Al2B2P2O11 (space group #5) by r2SCAN -> calculated minimum vertical gap between the valence and conduction bands 6.42 eV
modderite (CoAs) by r2SCAN+rVV10 -> density 8.50 g/cc, energy relative to competing phases 11 meV/atom, cohesive energy of the solid 4.24 eV/atom, DOS at the Fermi level 0.35 per eV per atom; vs expt.: density = 8.22 g/cm³ (300 K)
Sn2P2S6 (space group Pc) by DD-r2SCANH with spin-orbit coupling -> calculated energy gap 2.8 eV
Rb2PbCl6 (space group #225) by r2SCAN+rVV10 -> density 3.77 g/cc, energy relative to competing phases -48 meV/atom, cohesive energy of the solid 3.04 eV/atom
MnFeO3(OH) (space group #3) by r2SCAN+rVV10 -> shear elastic modulus 110 GPa, Young's modulus (Y) 278 GPa
Ge3SbTe2 (space group R3m) by r2SCAN+D4 -> formation enthalpy 0.0 eV/atom
clinopyroxene ZnSiO3 (space group #15) by DD-r2SCANH with spin-orbit coupling -> excess of the smallest direct bandgap over the fundamental bandgap at the DD-r2SCANH level 0.15 eV
wolframite-type MgMoO4 (space group #13) by PBE -> mean atomic volume 11 Å³/atom; vs expt.: MgMoO4 (C2/m): volume = 13.23 Å³/atom (293 K, diffraction)
BaFeGaO4 (space group P63) by r2SCAN+U -> total magnetic moment per atom 0.0 μ_B/atom
β-SrBr2 (space group #225) by HSE06 -> calculated energy gap 5.3 eV
antifluorite Na2Te by PBE -> density 2.92 g/cc, energy relative to competing phases -188 meV/atom, cohesive energy of the solid 2.47 eV/atom; vs expt.: density = 2.9 g/cm³, cohesive energy = 2.52 eV per atom (heats of formation)
LaZrPN4 (space group #11) by r2SCAN -> total magnetic moment per atom 0.0 μ_B/atom
MgB4 (space group #62) by r2SCAN+rVV10 -> density 2.53 g/cc, energy relative to competing phases -3 meV/atom, cohesive energy of the solid 5.58 eV/atom; vs expt.: density = 2.495 g/cm³ (pycnometry)
EuPSe3 (space group #14) by PBE -> total magnetic moment per atom 1.4 μ_B/atom
Lu5Al3O12 (space group #230) by HSE06 -> calculated minimum vertical gap between the valence and conduction bands 5.71 eV, density 7.94 g/cc
LiMn2OF3 (space group #107) by r2SCAN+U -> largest atom-resolved magnetic moment 4.23 Bohr magnetons, spontaneous magnetization 0.00 T, lowest energy among non-FM spin configurations, referenced to FM -49.6 meV per magnetic atom